Calculated properties

GeSi4 [#141] by DFT (r2SCAN) → unit cell dimension a 3.876 Å, c-axis length 27.38 Å, density 2.986 g/cc, mean nearest-neighbour distance 2.366 Å, shortest distance between non-H atoms 2.359 Å
Fe2GaAl [#221], neutral missing Al atom (v_Al) (site 2 of 2), calculated in a cell of 32 atoms by PBEsol+DMFT → largest lasting magnetic moment of any d shell in the paramagnetic regime 1.748 μB, largest instantaneous d-shell magnetic moment 2.300 μB
TiCrN [#129], neutral missing N atom (v_N), 24-atom supercell, referenced to the pure elements by r2SCAN+rVV10 → formation energy 3.54 eV
TmAu2 [#139] by DFT (PBEsol) → calculated energy band gap 0.00 eV
Cs2Li3Br5 [#12] by CAM-B3LYP → calculated widest band gap in the vicinity of the Fermi level 8.449 eV, calculated occupied-unoccupied gap 8.449 eV
Ti2Sn3S8Se2 [#156] by r2SCAN+D3(BJ) → unit cell dimension a 3.604 Å, c-axis length 29.56 Å
Ba2MnO3 [#15], Rb dopant on a Ba site (Rb_Ba) (site 2 of 2), 1-in-8 replacement by DFT (r2SCAN) (remark: not the ground state) → substitution energy E_sub 1.94 eV
Hf2ZrTi5N8 [R3m] by vdW-DF2 → DOS within ~0.4 eV of EF 0.408 states/eV per atom
Sc2Zr3Ni2 [C2/m] by HISS → DOS within ~0.2 eV of EF 0.647 states/eV per atom
Au3Ag5 [#119] by SevenNet-0 (machine-learned potential) → C44 14.04 GPa, Poisson's ratio (Voigt–Reuss–Hill average) 0.439, isotropic aggregate VP 3.019 km s⁻¹, polycrystalline shear wave velocity 0.995 km s⁻¹, Debye characteristic temperature from elastic data 128.4 K
CoGe [Pnma], (100) surface, 8.0 Å film by hybrid DFT (HSE06) (remark: doubtful: the cells may be in different spin or electronic states, so their differences needn't come from the stated change) → total magnetic moment per atom 0.75 μB/atom
MgCdTe2 [#31], (110) slab, 11.9 Å thick film by hybrid DFT (HSE06) → surface energy γ 0.26 J/m²
silver gallium ditelluride [#160], (11-20) slab, 6.7 Å thick film by r2SCAN+SOC → calculated energy band gap 0.61 eV; vs expt.: bulk AgGaTe2 (I-42d): band gap 1.32 eV
Mg2Au4Sn [#12], neutral missing Au atom (v_Au) (next to 8 Au and 6 Mg), 42-atom supercell, referenced to the pure elements by SOGGA (remark: doubtful: it includes the strain energy of another functional's geometry) → formation energy 0.99 eV
Nb2WCo8Al [R3m], Re substituting for W, 1 in 4 by DFT (PBEsol) (remark: doubtful) → net spin magnetization integrated over the cell 6.496 μB
HfTaAu [#129], (100) slab, 10.3 Å thick film by mBEEF → calculated energy band gap 0.00 eV
W7Co6 [#166], (10-11) slab, 4.1 Å thick film by r2SCAN+rVV10 → DOS within ~0.2 eV of EF 1.365 states/eV per atom
SrScIn, (100) thin film, slab thickness of about 7 Å, indexed in the ordered cell, In atoms nearest the surface replaced with Mg by DFT (PBEsol) → mean nearest-neighbour distance 3.040 Å, thickness between the outermost atoms 5.266 Å, substituent–host NN distance in the slab 3.013 Å
Ca2Ni [#63], (001) slab, 7.9 Å thick film by hybrid DFT (HSE06) → DOS within ~0.2 eV of EF 0.652 states/eV per atom
HfZr4Se10 [#12] by PET-OMat-S+D3(BJ) (machine-learned potential) (remark: without LO-TO splitting) → highest-frequency Γ mode without LO–TO splitting 255 cm^-1
NbVW2 [#216], Fe dopant on a W site (Fe_W) (next to 4 V and 4 W), x_Fe = 25% by DFT-LDA → DOS within ~0.4 eV of EF 0.707 states/eV per atom
Mg2Pt6B [#225], neutral missing B atom (v_B), calculated in a cell of 36 atoms by DFT (r2SCAN) → average outward movement of the atoms coordinating the defect site -0.085 Å, largest displacement of a host atom 0.085 Å
Mg2Rh [#140] by mTASK → DOS within ~0.4 eV of EF 0.353 states/eV per atom
BaTi4S8 [R-3m], Se substituting for S (site 1 of 2), 12.5% Se by DFT-LDA → DOS within ~0.4 eV of EF 0.550 states/eV per atom
stannite Cu2CdSnTe4, Pb dopant on a Cd site (Pb_Cd), 1-in-4 replacement by hybrid DFT (HSE06) → calculated widest band gap in the vicinity of the Fermi level 0.261 eV, calculated occupied-unoccupied gap 0.245 eV, net spin magnetization integrated over the cell 0.000 μB, maximum local spin moment 0.000 μB
HfTiSi2O8 [#6], Er dopant on a Hf site (Er_Hf), 1-in-4 replacement by DFT (r2SCAN) (remark: doubtful) → net spin magnetization integrated over the cell 3.132 μB, maximum local spin moment 3.010 μB
Mo4SSe5Te2 [#1], neutral S on the Mo site (S_Mo) (site 1 of 4), calculated in a cell of 24 atoms by r2SCAN+rVV10 → average outward movement of the atoms coordinating the defect site 0.056 Å, largest displacement of a host atom 0.199 Å
Cu4TiTe4 [#121] by DFT (PBEsol) → median of the optical transition energies 2.494 eV
MgSn7O8 [Amm2], sheet, 1 layer by rev-vdW-DF2 (remark: doubtful) → electron affinity χ 2.66 eV
Mo5B2P [#69], Ga dopant on a B site (Ga_B), 1-in-8 replacement by DFT (r2SCAN) → substitution energy E_sub 2.36 eV
CdSnWO6 [#102], (100) slab, 4.8 Å thick film by hybrid DFT (HSE06) → calculated energy band gap 4.25 eV
MgSn4Te5 [#12], neutral missing Te atom (v_Te) (site 1 of 3), 30-atom supercell, referenced to the pure elements by PET-OMat-S (machine-learned potential) → formation energy 1.95 eV